DFT results

According to LDA, GaGeInTe3 (P3m1) has a mean density of states in a window of roughly ±0.2 eV centred on EF of 0.392 states/eV per atom.
At the AM05 level, W2Co (I4/mcm) shows an atomic volume of 13.8 A^3/atom.
According to vdW-DF-cx, VSi4C5 (P3m1) has a net magnetic moment μ of 0.06 μB per atom.
According to LDA (VWN), SnGe3Si6 (I-4m2) has a calculated Eg^dir of 0.217 eV.
At the SevenNet-l3i5 (machine-learned potential) level, TiCuZnAl (F-43m) shows an atomic volume of 14.4 A^3/atom.
At the rev-vdW-DF2 level, GeHf2 (I4/mcm) (uniaxial ε_[100] = +4.5%, ε⊥ = 0) (remark: doubtful) shows a mean density of states in a window of roughly ±0.2 eV centred on EF of 0.375 states/eV per atom.
At the PET-OMat-S (machine-learned potential) level, CoSn2 (I4/mcm) (uniaxial strain ∥ [100]: -1.2%) (remark: without LO-TO splitting) shows an ω_max(Γ) of 215 1/cm.
At the GGA-PBEsol level, BeTe4Zn3 (I-42m) (+2% equibiaxial strain in (001)) (remark: without LO-TO splitting) shows an ω_max(Γ) of 428 1/cm.
According to BLYP, AgMn4Nb6Pd (I4/mmm) has a mean density of states in a window of roughly ±0.4 eV centred on EF of 0.751 states/eV per atom.
Experiment gives unstrained AgInO2 (3-layer polytype, R-3m) a smallest direct gap of 3.0 eV (powder, diffuse reflectance). At the GW (G0W0 from r2SCAN) level, delafossite AgInO2 (R-3m) (-1.2% uniaxial strain along [1-100]) shows a calculated Eg^dir of 2.487 eV.
At the BEEF-vdW level, Cs2Pb2I4ClBr (Amm2) shows a hole conductivity effective mass (directional harmonic mean) of 0.265 m0.
At the r2SCAN-L level, CuTi3 (Fm-3m) shows a degree of spin polarisation around EF of -6.51 % and a largest single-site spin moment (m_max) of 1.237 μ_B.
According to HSE06+D3, F2O (I41/amd) (remark: doubtful: two programs disagree under rVV10) has an atomic volume of 17.3 A^3/atom.
At the GGA-PBEsol level, B6NbSc2 (P6/mmm) (remark: without LO-TO splitting) shows an ω_max(Γ) of 838 1/cm.
At the HSE06+BSE level, InNbO4 (P21/c) shows a ground-state direct-exciton binding energy of 0.462 eV and a n at 589 nm including e–h interaction of 2.371.
According to HISS, FO4RuSr (C2/m) has a net magnetic moment μ of 0.14 μB per atom.
According to GGA-PBEsol, GaAl6BN8 (P-4m2) (remark: without LO-TO splitting) has an ω_max(Γ) of 818 1/cm.
At the PBEsol+D4 level, KInO2 (R-3m) shows a lowest ω_opt(Γ) (< 0 if imaginary) of 116.7 1/cm, an average electronic part of the relative permittivity of 3.957, a zero-frequency electronic refractive index (directional average) of 1.989 and a signed birefringence (nε − nω) of -0.188.
At the optB88-vdW level, Sc2HfAg (P4/mmm) shows a calculated bandgap energy of 0.00 eV.
At the r²SCAN level, CN2Nb2V (Amm2) (keeping the TaNb2CN2 lattice) shows a calculated bandgap energy of 0.00 eV.
According to HSE, Al2CuNi3 (P4/mmm) has a calculated bandgap energy of 0.00 eV.
According to r2SCAN+SOC, Cd5S2Se3 (R-3m) (remark: doubtful: the gap is so narrow that the bands may be crossed or inverted) has a calculated bandgap energy of 0.03 eV.
According to GGA-PBEsol, La2PdCuGe2 (P-6m2) (+2.4% uniaxial strain along [1-100]) has an atomic volume of 22.0 A^3/atom.
According to PET-MAD-S 1.6 (machine-learned potential), As2CdMgRb2 (P-4m2) has a Hill-averaged shear modulus GH of 17.42 GPa, an E_VRH of 42.80 GPa, an elastic tensor component C11 of 63.57 GPa, an elastic tensor component C12 of 9.46 GPa, an elastic tensor component C13 of 14.54 GPa and an elastic tensor component C33 of 37.03 GPa.